Calculated properties

crystal	space group	case	measured	functional	remark	result
Hf₂TiS₃Se₃	-	atomically thin sheet, biaxial strain ε∥ = +3%	-	HSE06 hybrid DFT	-	calculated VBM–CBM gap 1.48 eV
PbSiCSn	#8	pressure: 1.5 GPa	-	DFT (PBEsol)	doubtful: the cells may differ in a second way, such as a distortion that only some of them made, so their differences needn't come from the stated change	average volume per atom 19.9 Å³ per atom
NaLiSe2	P3m1	P3m1 order with 50% unlike pairs	-	HSE06@PBE	-	calculated VBM–CBM gap 1.19 eV
MoSeTe	#187	-	-	PET-OMat-S+D3(BJ) (machine-learned potential)	-	enthalpy of formation -0.46 eV atom⁻¹
Gd₄Ir₇Ga₆	#229	-	-	PBE+U	-	average volume per atom 17.9 Å³ per atom
beta-Ga2O3	C2/m	+4.5% uniaxial strain along [100]	unstrained Ga2O3 (C2/m): volume = 10.44 Å³/atom (273 K, diffraction)	PET-OMat-S (machine-learned potential)	-	average volume per atom 11.2 Å³ per atom
InGaAsSb	Pmm2	+1.5% biaxial strain in the (001) plane	-	PET-OMAD-S (machine-learned potential)	without LO-TO splitting	highest Γ-point phonon frequency 214 cm-1
niobium(III) nitride (NbN)	#225	pressure: 7.5 GPa	NbN (Fm-3m) at ambient pressure: volume = 10.47 Å³/atom (diffraction)	PET-OMat-S (machine-learned potential)	-	average volume per atom 10.8 Å³ per atom
bismuth ruthenium oxide (Bi₂Ru₂O₇)	#227	(110) in-plane biaxial strain of -0.5%	-	MACE-MPA-0+D3(BJ) (machine-learned potential)	-	strain energy 0.512 meV per atom; ⟨σ∥⟩ (tension positive) -1.305 GPa
rhenium tetraboride (ReB₄)	#71	-	-	DFT (PBE)	-	average volume per atom 8.4 Å³ per atom
ordered SrHf₀.₅Zr₀.₅O₃	#99	-	-	SevenNet-0 (machine-learned potential)	-	lowest zone-center optical phonon frequency (negative if imaginary) -117.3 cm-1
ordered Sc₀.₂₅Ga₀.₇₅N	#221	(110) in-plane biaxial strain of +1.5%	-	DFT (PBE)	-	strain energy 6.135 meV per atom; ⟨σ∥⟩ (tension positive) 6.648 GPa
ordered Zr₀.₅Hf₀.₅N	#123	-	-	DFT (PBEsol)	-	density 10.66 g/cc; average distance from each atom to its closest neighbor 2.263 angstrom; length of lattice vector a 3.200 angstrom; lattice constant c 4.530 angstrom; average distance from the Hf site to its 6 nearest neighbors 2.263 angstrom
ordered Sr₀.₅Ca₀.₅Ti₀.₅Zr₀.₅O₃	#216	-	-	TPSS	-	average volume per atom 13.0 Å³ per atom
ordered Sn₀.₅Ge₀.₅S	#6	-	-	DFT-LDA	-	electron effective mass m* 0.21 m₀
WSiC₂	#156	-	-	LAK	-	density of electronic states g(E) within roughly 0.2 eV on either side of the Fermi level 0.337 states/eV per atom
rocksalt tantalum(IV) carbide	-	-	volume = 11.04 Å³/atom (diffraction)	r2SCAN meta-GGA	-	average volume per atom 11.1 Å³ per atom
TaW	#65	(100) in-plane biaxial strain of -3.6%, no out-of-plane cell relaxation	-	CHGNet 0.3.0 (machine-learned potential)	without LO-TO splitting	highest Γ-point phonon frequency 142 cm-1
WMoAl10	P312	-1% uniaxial strain along [11-20]	-	DFT (PBE)	-	average volume per atom 15.4 Å³ per atom
ordered AlSe₀.₇₅S₀.₂₅	#156	(0001) in-plane biaxial strain of +2.4%	-	HSE06 hybrid DFT	-	calculated VBM–CBM gap 1.69 eV
TaRe	#65	-	-	PET-OMat-S (machine-learned potential)	without LO-TO splitting	highest Γ-point phonon frequency 196 cm-1
ordered GeHf₀.₅Ti₀.₅O₃	#25	-	-	WC	doubtful: it includes the strain energy of another functional's geometry	enthalpy of formation -2.28 eV atom⁻¹
Zr₂CN	#123	(100) in-plane biaxial strain of +3%	-	DFT (PBE)	-	calculated VBM–CBM gap 0.00 eV
ordered Hf₀.₂₅Ti₀.₇₅Si	#47	(001) in-plane biaxial strain of +4.5%	-	DFT-LDA	-	density of electronic states g(E) within roughly 0.2 eV on either side of the Fermi level 0.626 states/eV per atom